Simulation summary

* AlAu5Ag4 [P4/mmm]: r2SCAN perceptual lightness L* 93, a* -4, yellowness (b*) 13, chroma in the CIE L*a*b* colour space 14
* RhF3 [Cmc2_1]: r2SCAN average QTAIM charge of Rh 1.74 e, average QTAIM charge of F -0.58 e
* Cs2Cd2S3 [C2/m]: r2SCAN+rVV10 electron effective mass mn* (density of states) 0.30 m₀, conduction band effective density of states Nc at 300 K 4.2e+18 cm^-3, spacing of the two lowest CBs 1.35 eV, mh* 1.6 m₀, density of states effective mass of holes 3.4 m₀, Nv at 300 K 1.6e+20 cm^-3
* ReTm2B6 [Pbam]: r2SCAN unscreened plasma frequency 2.39 eV, rms electron group velocity at EF 3.58 ×10⁵ m/s, resistivity–mean free path product (ρλ) 33.7 ×10⁻¹⁶ Ω m², ωp,min 1.32 eV, largest intraband plasma frequency 3.46 eV, resistivity–mean free path product along the best axis 16.2 ×10⁻¹⁶ Ω m²
* YSc3Au4 [R-3m]: r2SCAN atomic volume 20 Å3/atom
* MoZnF5 [P2_1/c]: r2SCAN+U slope of ln(magnetic moment) vs. ln(volume) 0.00, bulk modulus 14.3 GPa
* Bi3LaBa4O12 [Im-3m]: r2SCAN reflectance (λ = 450 nm) 17 %, reflectance (λ = 550 nm) 18 %, reflectance (λ = 633 nm) 16 %, reflectance (λ = 650 nm) 17 %
* Fe2MnTaC [P4/mmm]: r2SCAN real part of the dielectric function at 633 nm 11, ε2 at 633 nm 29
* Ir4Rh4Co [I4/mmm]: r2SCAN N(EF) with SOC 1.04 per eV per atom, cohesive energy per atom with spin-orbit coupling (SOC) 5.71 eV atom⁻¹
* SbNSe [P2_1/c]: r2SCAN+rVV10 density of states effective mass of holes 2.6 m₀, Nv at 300 K 1.1e+20 cm^-3, energy separation ΔE to the next valence band 0.00 eV
* AlGaO3 [R32]: r2SCAN bulk modulus divided by modulus of rigidity 1.91, longitudinal wave speed cL 8.88 km s⁻¹, transverse sound velocity 4.93 km s⁻¹, mean sound velocity vm 5.50 km s⁻¹, characteristic Debye temperature Θ 785 K, κ_min 2.4 W/mK
* La3Mg2Al7 [R-3m]: r2SCAN Fermi-level DOS projected onto La 5d orbitals (per eV per La atom) 0.58, Fermi-level DOS projected onto La 4f orbitals (per eV per La atom) 0.097, Fermi-level DOS projected onto Al 3p orbitals (per eV per Al atom) 0.22
* RuBi2LaO8 [Cmmm]: r2SCAN unscreened free-carrier plasma energy ħω_p 2.43 eV, minimum principal-axis bare plasma energy ħω_p,min 1.91 eV, lowest plasmon excitation energy 1.41 eV, width Δ(ħω) of the transparency band above the plasmon 0.07 eV, solar absorptance of an opaque sample 69 %, luminous transmittance T_lum for a 10 nm thin film 58 %
* PtRh2Mn [I-4m2]: r2SCAN average QTAIM charge of Mn 0.97 e, average QTAIM charge of Rh -0.17 e, average QTAIM charge of Pt -0.64 e
* Cd2SeS [I-42d]: r2SCAN+rVV10 shifted to the HSE06 gap long-wavelength limit of the optical refractive index n∞ 2.39, high-frequency dielectric constant 5.73, n(589 nm) 2.64, birefringence Δn at long wavelengths 0.001, birefringence value (Δn) at λ = 589 nm 0.004, optical absorption edge at 1 μm⁻¹ (direct transitions only) 1.83 eV [observed: Cd2SeS (alloy, P63mc): refractive index = 2.35 (film, transmission)]
* Ga13Au2 [P-1]: r2SCAN Au 5d orbital occupancy per atom 9.5, DOS-weighted average of E − EF over occupied Au 5d states -5.59 eV, Ga 4s orbital occupancy per atom 1.2, DOS-weighted average of E − EF over occupied Ga 4s states -5.76 eV, Ga 4p orbital occupancy per atom 1.9, DOS-weighted average of E − EF over occupied Ga 4p states -4.06 eV